First-principles data

tetragonal In3GaSe4 (I-42m) by DFT-PBE → volume 29 Å³/atom
orthorhombic MgCd2HgSe4 (Pmm2) by DFT-PBE → volume 29 Å³/atom
rhombohedral Zr3Si3N8 (R3) by PET-OMat-S (machine-learned potential) → volume 12 Å³/atom
wurtzite AlN (P63mc), -1% uniaxial strain along [11-20] by MEAM (force field) → volume 10 Å³/atom; vs observed: unstrained AlN (P63mc): volume 10.43 Å³/atom (diffraction)
h-BN (P63/mmc), -1% biaxial strain in the (0001) plane by rVV10 → volume 9 Å³/atom; vs observed: unstrained BN (P63/mmc): volume 9.04 Å³/atom (diffraction)
B-Nb2O5 (C2/c), -0.8% uniaxial strain along [010] by DFT-r2SCAN → volume 12 Å³/atom; vs observed: unstrained Nb2O5 (C2/c): volume 11.91 Å³/atom (diffraction)
tetragonal Pt2Si by DFT-r2SCAN → volume 15 Å³/atom; vs observed: volume 15.49 Å³/atom (diffraction)
rocksalt VC by rev-vdW-DF2 → volume 9 Å³/atom; vs observed: volume 9.14 Å³/atom (diffraction)
cubic HfGe (Fm-3m) by DFT-r2SCAN → volume 20 Å³/atom
orthorhombic Ti4VCN4 (Immm) by MACE-MPA-0 (machine-learned potential) → volume 9 Å³/atom
orthorhombic Ti3VSi2Ge2 (Pmmm) by PET-OMAD-S (machine-learned potential) → volume 14 Å³/atom
rhombohedral CaZrPd4Bi2 (R-3m) by DFT-PBEsol → volume 20 Å³/atom
tetragonal SrCaTa2O6 (P4/mmm), P = 8 GPa by PET-OMat-S (machine-learned potential) → volume 13 Å³/atom
monoclinic As2Te3 (C2/m) by PBE+D3(BJ) → volume 27 Å³/atom; vs observed: volume 28.25 Å³/atom (diffraction)
Bi2SSeTe (P2/m) by PBE+D3(BJ) → volume 29 Å³/atom
orthorhombic Mg2CrMoO8 (Amm2) by DFT-PBEsol → volume 13 Å³/atom